First-principles data

[HSE06 hybrid DFT] RhNa3F6 [P21/c, no. 14]: calculated least direct gap = 4.68 eV
[r2SCAN+rVV10] CaOHI [Pnma, no. 62]: calculated least direct gap = 4.51 eV
[HSE06+D3] SnS2 [R-3m, no. 166]: calculated least direct gap = 2.52 eV, density = 4.65 g/cm³, energy above competing phases = -81 meV/atom [measured: SnS2 (CdI2 type (C6), P-3m1): smallest direct gap 2.88 eV (direct transition, optical absorption); SnS2 (hexagonal, P-3m1): density 4.5 g/cm³]
[HSE06 hybrid DFT] RbHS [Pnma, no. 62]: calculated least direct gap = 4.25 eV
[HSE06 hybrid DFT] matlockite-type BaBrF: calculated least direct gap = 6.07 eV [measured: band gap 8.3 eV (excitation spectrum threshold)]
[HSE06 hybrid DFT] CdBaO2 [Pnma, no. 62]: calculated least direct gap = 2.37 eV
[HSE06 hybrid DFT] CaLuO(BO3) [Pnma]: calculated least direct gap = 6.14 eV
[HSE06 hybrid DFT] AlOCl [Pmmn, no. 59]: calculated least direct gap = 7.55 eV
[DFT (PBEsol)] CuBi2KS4 [Cmc21, no. 36]: calculated least direct gap = 0.60 eV
[HSE06 hybrid DFT] GeCl4 [P21/c, no. 14]: calculated least direct gap = 5.62 eV
[HSE06 hybrid DFT] K2SbF5 [Cmcm]: calculated least direct gap = 6.24 eV
[HSE06 hybrid DFT] RbSiHS [P21/m, no. 11]: calculated least direct gap = 1.96 eV
[HSE06 hybrid DFT] CuSr2LiO4 [I4/mmm, no. 139]: calculated least direct gap = 2.67 eV
[r2SCAN meta-GGA] Ba2RbCsF6 [P21/m, no. 11]: calculated least direct gap = 5.54 eV
[HSE06 hybrid DFT] MoSBr [F-43m]: calculated least direct gap = 1.80 eV
[HSE06 hybrid DFT] InBaGeH [P3m1, no. 156]: calculated least direct gap = 0.86 eV
[r2SCAN meta-GGA] β-Ga2O3: calculated least direct gap = 3.05 eV [measured: smallest direct gap 4.76 eV (β, monoclinic)]
[HSE06 hybrid DFT] CsMoO2F3 [Imma]: calculated least direct gap = 5.17 eV
[r2SCAN meta-GGA] Mg3Li2F8 [C2/m, no. 12]: calculated least direct gap = 8.06 eV
[r2SCAN+rVV10] cubic HgF2: calculated least direct gap = 1.42 eV
[HSE06 hybrid DFT] CsPbBr3 [R-3]: calculated least direct gap = 4.53 eV
[HSE06 hybrid DFT] PbCl2-type BaBrCl [Pnma]: calculated least direct gap = 5.61 eV
[HSE06 hybrid DFT] monoclinic Ga2S3 [Cc]: calculated least direct gap = 2.98 eV [measured: optical gap 3.44 eV (α, monoclinic)]
[r2SCAN meta-GGA] Mg(ClO4)2 [P21/c]: calculated least direct gap = 6.58 eV
[HSE06 hybrid DFT] NbO(AsO4) [C2]: calculated least direct gap = 5.18 eV
[HSE06 hybrid DFT] scheelite-type V2ThPbO8 [I-4, no. 82]: calculated least direct gap = 3.75 eV
[HSE06 hybrid DFT] RbCuSe [P63/mmc]: calculated least direct gap = 1.25 eV
[HSE06 hybrid DFT] SnGeS2 [P21/m, no. 11]: calculated least direct gap = 1.31 eV
[r2SCAN+rVV10] BeCsBN2 [Pmc21, no. 26]: calculated least direct gap = 1.12 eV
[r2SCAN meta-GGA] HfTb2N2S2 [P21/c, no. 14] (remark: 4f levels left out): calculated least direct gap = 1.47 eV
[HSE06+D3] ScTlSe2 [R-3m, no. 166]: calculated least direct gap = 1.86 eV, density = 6.85 g/cm³, energy above competing phases = -47 meV/atom
[HSE06 hybrid DFT] α-V2Zn2O7 [C2/c, no. 15]: calculated least direct gap = 4.14 eV